Simulation summary

1. monoclinic Sn5C3 [Pm, no. 6], under 3 GPa pressure: LDA calculated VBM–CBM gap 0.00 eV
2. cubic Al [Fm-3m, no. 225]: PBE+D3 atomic volume 16.1 A^3/atom; vs lab value: volume 16.41 Å³/atom (diffraction)
3. orthorhombic InAl2N3 [Cmc21, no. 36], -2% (001) biaxial strain: PET-OMat-S (machine-learned potential) atomic volume 11.8 A^3/atom
4. GeCO4 [F-43m]: PBE0 calculated VBM–CBM gap 5.73 eV
5. orthorhombic RuIrO4 [Cmmm, no. 65], -0.75% (100) biaxial strain: r2SCAN longest center-to-vertex distance in the Ru coordination polyhedron 1.973 Å, strain perpendicular to the (100) plane 0.427 %
6. orthorhombic Al3N2P [Amm2, no. 38]: r²SCAN+D3(BJ) electron effective mass 0.26 m₀
7. wurtzite AlN [P63mc, no. 186], -1.6% (0001) biaxial strain: MEAM (force field) lowest Γ-point phonon frequency excluding acoustic modes (imaginary reported as negative) 174.1 cm^-1
8. tetragonal ordered Mg0.5Zn0.5O [P4/mmm, no. 123]: PBE energy relative to the C2/m ordering 0.276 meV/atom
9. orthorhombic NbBi2O6 [Pbca, no. 61], under 10 GPa pressure: PBEsol calculated VBM–CBM gap 0.00 eV
10. orthorhombic TiTaNbRu3 [Amm2, no. 38], -2.4% (010) biaxial strain: PBEsol DOS near E_F (about ±0.2 eV) 0.812 states/eV per atom, elastic strain energy 21.78 meV/atom, average of the two in-plane principal stresses (tension taken as positive) -9.434 GPa
11. tetragonal Sr2TiMnO6 [P4/mmm, no. 123], in the Ca2TiMnO6 lattice: AM05 calculated VBM–CBM gap 0.00 eV
12. monoclinic La2ScAlO6 [C2/m, no. 12], +1.5% (100) biaxial strain: r2SCAN calculated VBM–CBM gap 4.32 eV
13. monoclinic HfSiO4 [P21/c, no. 14]: vdW-DF-cx atomic volume 10.1 A^3/atom; vs lab value: HfSiO4 (I41/amd): volume 10.73 Å³/atom (diffraction)
14. orthorhombic ordered In0.5Al0.5As0.5Sb0.5 [Pmm2, no. 25], +0.75% (100) biaxial strain: PBE elastic strain energy 0.865 meV/atom, average of the two in-plane principal stresses (tension taken as positive) 0.636 GPa
15. hexagonal Rb4PCl [P-6m2, no. 187], under 2 GPa pressure: PW91 atomic volume 33.0 A^3/atom
16. tetragonal ScAlO3 [I4/mcm, no. 140], under 16 GPa pressure: PBEsol calculated VBM–CBM gap 2.67 eV
17. rhombohedral BAlAsSb [R3m, no. 160]: LDA directionally averaged hole effective mass (harmonic mean) 0.200 m₀, polycrystalline shear modulus in the Voigt-Reuss-Hill approximation 58.62 GPa, modulus of elasticity (Hill average) 143.1 GPa, second-order elastic constant C11 170.9 GPa, second-order elastic constant C12 41.61 GPa
18. 2H-MoTe2 [P63/mmc], -1% biaxial strain in the (0001) plane: rev-vdW-DF2 elastic strain energy 2.559 meV/atom, average of the two in-plane principal stresses (tension taken as positive) -1.563 GPa
19. rhombohedral ordered Cd0.5Zn0.5Te [R3m, no. 160], -2.4% (0001) biaxial strain: bond-order (force field) atomic volume 29.8 A^3/atom
20. monoclinic LaYTa2O8 [C2, no. 5]: HSE06@PBE calculated VBM–CBM gap 5.96 eV
21. rhombohedral GeBiSbSe4 [R3m, no. 160], +1.5% (0001) biaxial strain, out-of-plane dimension fixed: LDA average nearest-neighbour interatomic distance 2.768 Å, shortest bond length from Se to its first coordination sphere 2.670 Å, longest center-to-vertex distance in the Se coordination polyhedron 3.047 Å
22. Cd3HgS2Se2 [Cm]: r2SCAN cell parameter a 15.73 Å, cell parameter along the b axis 4.265 Å, unit-cell parameter c 7.379 Å, D_calc 5.772 g/cm³, average nearest-neighbour interatomic distance 2.587 Å, β angle of the conventional unit cell 118.0 degrees
23. hexagonal LiHgC12 [P6/mmm, no. 191]: PET-MAD-S 1.6 (machine-learned potential) (remark: without LO-TO splitting) top zone-centre optical mode 1232 cm^-1
24. tetragonal Hf2NbN3 [I4/mmm, no. 139], under uniaxial strain of +2.4% in the [001] direction: WC DOS near E_F (about ±0.2 eV) 0.302 states/eV per atom